First-principles data

Measurements on SrCoO2.5 (Ima2) find an ordered moment of 3.12 μB (for Co, give or take 0.13, the larger of two, on the octahedral site, at 10 K, by neutron diffraction, on a powder). With HSE06 hybrid DFT, we obtain for orthorhombic Sr2Co2O5 in Amm2, No. 38 a site magnetic moment (max.) of 2.90 μ_B, a spontaneous magnetization of 0.10 T and an energy by which FM order is favored over the best competing order of -52 meV per magnetic atom.